Task: estimate the Stillinger-Weber (force field) result for Zn4Te3S (space group P-43m, cubic) ((001) biaxial strain, ε = -0.8%).
Answer: average volume per atom 26 Å³ per atom

Task: estimate the SevenNet-0 (machine-learned potential) result for K3TaNb2O9 (space group Cm, monoclinic) ((001) biaxial strain, ε = +3%).
Answer: average volume per atom 14 Å³ per atom

Q: What does LDA give for GeSiN2O (space group P1) (P1 order with 52% unlike pairs)?
A: The average volume per atom is 12 Å³ per atom.

Task: estimate the GGA-PBEsol result for Li2AuGa (space group F-43m, cubic).
Answer: average volume per atom 15 Å³ per atom
Experimentally, it has a volume of 14.81 Å³/atom (diffraction).

Task: estimate the GGA-PBEsol result for LiCrO2 (space group C2/m).
Answer: average volume per atom 8 Å³ per atom
In the lab, LiCrO2 (R-3m) shows a volume of 8.76 Å³/atom (diffraction).

Q: What does GGA-PBE give for Pb2SnTiO6 (space group P4/mmm, tetragonal)?
A: The average volume per atom is 13 Å³ per atom.

Task: estimate the GFN1-xTB (tight binding) result for W4S5Se3 (space group Pm, monoclinic) (Pm ordering, 45% unlike pairs).
Answer: average volume per atom 18 Å³ per atom

Task: estimate the PBE+D3(BJ) result for Zn2SeS (space group P-4m2, tetragonal) ((001) biaxial strain, ε = +2%).
Answer: average volume per atom 21 Å³ per atom

Q: What does GFN1-xTB (tight binding) give for W2SSe3 (space group P-6m2) (P-6m2 order with 20% unlike pairs)?
A: The average volume per atom is 18 Å³ per atom.

Q: What does GGA-PBE give for CdZn2Se3 (space group Cc, monoclinic)?
A: The average volume per atom is 26 Å³ per atom.

Q: What does EAM (force field) give for Fe4Co5Pt (space group Cmmm) (+1% uniaxial strain along [001])?
A: The average volume per atom is 12 Å³ per atom.

Task: estimate the PBE+D3(BJ) result for MoReS4 (space group R3m).
Answer: average volume per atom 17 Å³ per atom

Task: estimate the GGA-PBEsol result for TiO2(B) (space group C2/m) (+1.5% biaxial strain in the (100) plane).
Answer: average volume per atom 12 Å³ per atom
As measured, unstrained TiO2 (P42/mnm) has a volume of 10.39 Å³/atom (diffraction).

Q: What does GGA-PBEsol give for ZrSn3S8 (space group R-3m, rhombohedral) (+3.6% uniaxial strain parallel to [0001])?
A: The average volume per atom is 24 Å³ per atom.

Q: What does PET-OMat-S (machine-learned potential) give for Pb2GeSi (space group C2/m, monoclinic)?
A: The average volume per atom is 30 Å³ per atom.

Q: What does MACE-MPA-0 (machine-learned potential) give for alpha-LiH2N (4 GPa)?
A: The average volume per atom is 8 Å³ per atom.
In the lab, LiH2N (I-4) at ambient pressure shows a volume of 8.13 Å³/atom (diffraction).

Q: What does r²SCAN give for AgAu2Sn (space group Pmm2, orthorhombic) (+2.4% uniaxial strain parallel to [010])?
A: The average volume per atom is 19 Å³ per atom.

Task: estimate the r²SCAN result for hexagonal close-packed palladium.
Answer: average volume per atom 15 Å³ per atom
In the lab, Pd (Fm-3m) shows a volume of 14.71 Å³/atom (diffraction).

Task: estimate the GGA-PBEsol result for rock-salt scandium phosphide (space group Fm-3m, cubic).
Answer: average volume per atom 18 Å³ per atom
As measured, it has a volume of 18.74 Å³/atom (diffraction).

Task: estimate the r2SCAN+D3(BJ) result for K2ClBr (space group R-3m, rhombohedral) ((0001) biaxial strain, ε = +1%).
Answer: average volume per atom 33 Å³ per atom

Task: estimate the r2SCAN+D3(BJ) result for In2Ga3N2As3 (space group Imm2, orthorhombic) (+0.5% uniaxial strain parallel to [100]).
Answer: average volume per atom 19 Å³ per atom

Task: estimate the WC result for 3R-silver indium oxide.
Answer: average volume per atom 15 Å³ per atom
In the lab, it shows a volume of 14.63 Å³/atom (diffraction).

Q: What does MACE-MPA-0 (machine-learned potential) give for Ti8C5 (space group R-3m) (-0.75% biaxial strain in the (0001) plane)?
A: The average volume per atom is 12 Å³ per atom.

Task: estimate the rigid-ion Morse (force field) result for ZrTi2O6 (space group C2, monoclinic) ((100) biaxial strain, ε = -0.75%).
Answer: average volume per atom 22 Å³ per atom